Computed values

crystal & symmetry & case & theory & remark & result & experiment \\
\hline
Pd2CoAs & Pnma & - & GGA-PBE & - & highest spin moment of any atom 0.790 Bohr magnetons & - \\
Ni2Li3SbO6 & C2/m & - & LDA & - & highest spin moment of any atom 1.479 Bohr magnetons & ordered moment = 1.62 μB (for Ni, at a low temperature, by neutron diffraction, on a powder) \\
V7Ta3Si6 & P-62m & - & GGA-PBE & - & highest spin moment of any atom 0.000 Bohr magnetons & - \\
europium monotelluride & Fm-3m & - & WC & - & highest spin moment of any atom 7.031 Bohr magnetons & ordered moment = 6.94 μB (NaCl type, for Eu, extrapolated to 0 K) \\
Ni2Fe3 & I4/mmm & - & GGA-PBEsol & - & highest spin moment of any atom 2.712 Bohr magnetons & Fe0.6Ni0.4 (alloy, Fm-3m): ordered moment = 2.44 μB (polycrystal, for Fe, 298 K, disordered, neutron scattering) \\
Cd2MnS3 & I-4m2 & - & HSE & - & highest spin moment of any atom 4.182 Bohr magnetons & - \\
ordered TiI1.5Br1.5 & Pm & - & LDA & - & highest spin moment of any atom 0.002 Bohr magnetons & - \\
FePO4 & Cmcm & +2% biaxial strain in the (001) plane & GGA-PBEsol & - & highest spin moment of any atom 3.850 Bohr magnetons & FePO4 (Pnma): ordered moment = 4.15 μB (for Fe, at 2 K, by neutron diffraction, on a powder) \\
chromic sulfide & R-3 & +0.8% axial strain in the [0001] direction & LDA & - & highest spin moment of any atom 2.043 Bohr magnetons; strain energy per atom 0.274 meV/atom; uniaxial stress (tension positive) 0.748 GPa & unstrained Cr2S3 (β, R-3): ordered moment = 1.72 μB (for Cr, 4.2 K, Cr I site) \\
HCrO2 & Pm & -1.2% axial strain in the [001] direction & RPBE & - & highest spin moment of any atom 2.735 Bohr magnetons & - \\
VNb4Se8 & P63/mmc & under an applied pressure of 4 GPa & HSE & - & highest spin moment of any atom 1.853 Bohr magnetons & - \\
Zn2FeBiO6 & Cmc21 & - & r²SCAN & - & highest spin moment of any atom 3.930 Bohr magnetons & - \\
pyrophanite (MnTiO3) & R-3 & - & LDA & - & highest spin moment of any atom 4.029 Bohr magnetons & ordered moment = 4.55 μB (powder, for Mn, 4.2 K, neutron diffraction) \\
SnCo2KF9 & C2/c & - & r²SCAN & - & highest spin moment of any atom 3.190 Bohr magnetons & - \\
beta-Mn2V2O7 & C2/m & +3% uniaxial strain along [100], other dimensions held & r²SCAN & - & highest spin moment of any atom 4.419 Bohr magnetons; strain energy per atom 4.178 meV/atom; uniaxial stress (tension positive) 3.447 GPa & unstrained Mn2V2O7 (alpha, triclinic, P-1): ordered moment = 5.19 μB (single crystal, for Mn, 4 K, single-crystal neutron diffraction refinement) \\
NiCr6Lu3C2 & Cmcm & - & GGA-PBE & - & highest spin moment of any atom 1.980 Bohr magnetons & - \\
RuCePO & P4/nmm & under an applied pressure of 5 GPa & LDA & - & highest spin moment of any atom 0.344 Bohr magnetons & - \\
Mn2K2Cs4O5 & C2/m & - & r²SCAN & - & highest spin moment of any atom 4.250 Bohr magnetons & - \\
MnTl2GeTe4 & I-42m & -2.4% equibiaxial strain in (001) & RPBE & - & highest spin moment of any atom 4.421 Bohr magnetons & - \\
hexagonal gadolinium sesquioxide & - & - & r²SCAN & - & highest spin moment of any atom 6.829 Bohr magnetons & - \\
InCo8O13 & R-3 & - & PBE+U & - & highest spin moment of any atom 2.880 Bohr magnetons & - \\
AlFe2Mn & R-3m & - & revPBE & - & highest spin moment of any atom 2.069 Bohr magnetons & - \\
NaLaMn2O6 & P4/mmm & +1.6% uniaxial strain along [110] & GGA-PBEsol & not the ground state & highest spin moment of any atom 2.634 Bohr magnetons; strain energy per atom 2.100 meV/atom; uniaxial stress (tension positive) 4.137 GPa & - \\
AlFeBi2O6 & R-3 & -1% equibiaxial strain in (0001) & GGA-PBEsol & - & highest spin moment of any atom 3.942 Bohr magnetons & - \\